Computed values

| compound | space group | case | functional | remark | result | experimental value |
|---|---|---|---|---|---|---|
| SnCSi2Se8 | P3m1 | - | SevenNet-l3i5 (machine-learned potential) | - | lowest optical phonon at the zone centre (negative if imaginary) -72.90 cm⁻¹ | - |
| h-BN | P6_3/mmc | at p = 4.5 GPa | GFN1-xTB (tight binding) | doubtful | hole mass (harmonic mean over directions) 1.281 m_e | - |
| TaSiC2 | P3m1 | - | GGA-PBE | - | lattice constant a 3.226 Å; lattice constant c 16.48 Å; density 7.814 g/cm³; mean distance to the nearest neighbour 1.976 Å; shortest distance from Ta to its first shell of neighbours 2.027 Å; longest distance from Ta to its first shell of neighbours 2.170 Å | - |
| WAl3 | I4/mmm | - | LDA | - | density of states within about 0.2 eV of the Fermi level 0.676 states/eV per atom; mean Fermi velocity 3.716 10⁵ m/s | - |
| cubic perovskite SrTaO3 | Pm-3m | - | GGA-PBE | - | volume 13.4 Å³ per atom | - |
| NiCoHfY | Pmc2_1 | uniaxial strain ∥ [100]: +1.6% | GGA-PBEsol | - | volume 17.0 Å³ per atom | - |
| Hf3Si3N8 | R-3m | - | PET-OMAD-S (machine-learned potential) | - | formation energy -1.21 eV per atom | - |
| In6N5P | P3m1 | (0001)-plane biaxial strain: -1.6% | r²SCAN | - | lattice constant a 3.575 Å; lattice constant c 18.12 Å; density 6.540 g/cm³; mean distance to the nearest neighbour 2.187 Å; shortest distance from P to its first shell of neighbours 2.434 Å; longest distance from P to its first shell of neighbours 2.563 Å | - |
| La3GaBr3 | Pm-3m | - | PET-OMat-S (machine-learned potential) | - | volume 33.1 Å³ per atom | volume = 32.03 Å³/atom (diffraction) |
| B33 ZrCu | - | [001] axis strained by +3%, remaining dimensions unchanged | GGA-PBE | - | density of states within about 0.2 eV of the Fermi level 0.996 states/eV per atom; mean Fermi velocity 2.285 10⁵ m/s | - |
| Ru2Fe2Al3C2 | P4/mmm | - | GGA-PBE | - | lattice constant a 8.386 Å; lattice constant c 2.817 Å | - |
| CuCeCaO4 | Aem2 | (001)-plane biaxial strain: -0.5% | LDA | - | longest distance from Ca to its first shell of neighbours 2.652 Å; strain normal to the (001) plane 0.465 % | - |
| Sn2GeSeTe2 | P-3m1 | - | PET-OMat-S (machine-learned potential) | - | bulk modulus 43 GPa | - |
| AgNiAsBr | R3m | at 4.5 GPa | RPBE | - | density of states within about 0.2 eV of the Fermi level 0.619 states/eV per atom; mean Fermi velocity 3.430 10⁵ m/s | - |
| CdMgPCl | Pmm2 | - | RPBE | - | formation energy -0.76 eV per atom | - |
| TmMn2B2C | I4/mmm | - | GGA-PBE | - | magnetic moment 1.04 μB per atom | - |